Crystal & Space group & Method & Shear elastic modulus [GPa] & Young's modulus [GPa] & measured \\
\hline
CoRhGa2 & P4/mmm & r2SCAN & 90 & 234 & - \\
BaAl4 & I4/mmm & r2SCAN & 37 & 91 & - \\
skutterudite nickel triphosphide & - & r2SCAN & 85 & 209 & - \\
Ba4Be3SiO6N2 & C2 & r2SCAN+rVV10 & 38 & 101 & - \\
La2Pt & Pnma & r2SCAN & 15 & 42 & - \\
orthorhombic CaVO3 & Pnma & r2SCAN+U & 96 & 246 & - \\
RbYO2 & P6_3/mmc & r2SCAN+rVV10 & 51 & 130 & - \\
SnGe2 & I41/amd & r2SCAN & 39 & 96 & - \\
ScRh3Ge2 & P-3m1 & r2SCAN & 42 & 115 & - \\
LaPO4 & P21/c & r2SCAN & 54 & 139 & shear modulus 52 GPa (monazite), Young's modulus 133 GPa (polycrystal) \\
NiPtSi2 & Pmc21 & r2SCAN & 93 & 238 & - \\
Sc3SbTe2 & Immm & r2SCAN+rVV10 & 38 & 96 & - \\